tetragonal Ba₂AgLiTe₂F₂ (P-4m2) was studied in DFT-PBEsol, where its volume equals 24 Å³/atom. A Cl-on-Te substitution (next to 3 Sn) in trigonal HfSnSe₂Te₂ (P3m1) (substituted fraction x = 1/8) was studied in DFT (LDA) (remark: doubtful: it includes the strain energy of another functional's geometry), where its substitution energy equals -1.8 eV. trigonal ZnNbF₆ (P312) was studied in DFT-PBEsol, where its bulk modulus equals 48 GPa. monoclinic Ag₂Al₂STe₃ (C2) was studied in rMS-RPBEl, where its mean electron effective mass equals 0.16 m_e. A neutral Pt vacancy in orthorhombic Ca₂PtPdSn₄ (Amm2) (simulation box of 32 atoms) was studied in HISS, where its density of states within about 0.4 eV of the Fermi level equals 0.289 states/eV per atom. Within DFT-PBEsol, a P-on-S substitution (site 1 of 2) in monoclinic Pb₇S₃Se₄ (C2/m) (substituted fraction x = 1/9) (remark: doubtful) is found to have a substitution energy of 1.8 eV. The (110) surface of NbRh5In4 (P4/mmm) (8.6 Å film) was studied in DFT-PBEsol, where its work function equals 4.6 eV. tetragonal Ga₂GeTe (I-42d) was studied in TASK, where its mean electron effective mass equals 0.07 m_e. Within DFT-PBEsol, a Se-on-O substitution (next to 4 Sr) in tetragonal Sr₂Ru₂O₇ (I4₁/amd) (substituted fraction x = 1/28) (remark: doubtful) is found to have a lattice constant a of 7.399 Å, a lattice constant c of 10.35 Å, a mean distance from the doped site to its 4 nearest neighbours of 2.223 Å and a change in volume per atom of 2.171 %. Within v2-sregTM, the (100) surface plane of tetragonal NiAg₂Al₄ (I4mm) (7.1 Å thick layer) (remark: doubtful: the cells may differ in a second way, such as a distortion that only some of them made, so their differences needn't come from the stated change) is found to have a work function of 4.3 eV. Measurements on AgGaTe2 (I-42d) find a volume of 29.51 Å³/atom (diffraction). monoclinic AgGaTe₂ (P2₁/c) was studied in DFT-r2SCAN, where its volume equals 30 Å³/atom. Within DFT-r2SCAN, Sc4Ni3Sn (C2/m) is found to have a density of states within about 0.4 eV of the Fermi level of 0.646 states/eV per atom. monoclinic Cr₁₆CoNi (C2/m) was studied in MEAM (force field), where its volume equals 12 Å³/atom. Within DFT-r2SCAN, a Cd-on-In substitution in rhombohedral BaCu₂In (R-3m) (substituted fraction x = 1/8) is found to have a density of states within about 0.4 eV of the Fermi level of 0.512 states/eV per atom. Within DFT-r2SCAN, a neutral Te interstitial in rhombohedral Sr₄Te₃ (R-3m) (simulation box of 28 atoms) is found to have a net spin moment of the cell of 0.000 μB and a largest spin moment on one atom of 0.000 μB. Li substituting for Mo in 2H-MoS2 (P63/mmc) (1 in 8) was studied in rVV10 (remark: doubtful), where its net spin moment of the cell equals 0.312 μB and its largest spin moment on one atom equals 0.062 μB. orthorhombic ZnGaNS (Pmc2₁) was studied in DFT-HSE06, where its computed band gap equals 2.1 eV. Within DFT-PBEsol, monoclinic AgSnGeSe₄ (C2) is found to have a lattice constant a of 8.548 Å, a lattice constant b of 10.77 Å, a lattice constant c of 6.055 Å, a density of 5.155 g/cm³, a mean distance to the nearest neighbour of 2.462 Å and a mean distance from Ge to its 4 nearest neighbours of 2.381 Å. A neutral Pd antisite on the Mg site in cubic MgPt₆Pd (Fm-3m) (supercell size: 32 atoms, reference: pure elements) was studied in SG4 (remark: doubtful: it includes the strain energy of another functional's geometry), where its formation energy equals 2.4 eV. A Pd-on-Nb substitution in monoclinic LaNbO₄ (substituted fraction x = 1/4) was studied in DFT-HSE06, where its net spin moment of the cell equals 1 μB and its largest spin moment on one atom equals 0.326 μB. Within HSE12s, the (110) surface plane of tetragonal Y₃ZnGa₂ (P4/mmm) (9.9 Å thick layer) (remark: doubtful: it includes the strain energy of another functional's geometry) is found to have a surface energy of 1.1 J/m2. The (010) surface plane of double perovskite Ca₂ScOsO₆ (11.2 Å thick layer) was studied in DFT-HSE06 (remark: not the ground state), where its net magnetic moment equals 0.3 μB/atom. A Cl-on-P substitution in hexagonal EuPdP (P6₃/mmc) (substituted fraction x = 1/8) was studied in DFT-PBEsol, where its lattice constant a equals 4.152 Å, its lattice constant c equals 7.983 Å, its mean distance from the doped site to its 3 nearest neighbours equals 2.539 Å and its change in volume per atom equals 0.657 %. Within r²SCAN+D3(BJ)-ATM, tetragonal V₂MoSi (P4₂/mmc) (remark: doubtful: the average over energy may be far from the value at the Fermi level itself, and can even change the other way) is found to have a density of states within about 0.4 eV of the Fermi level of 0.743 states/eV per atom.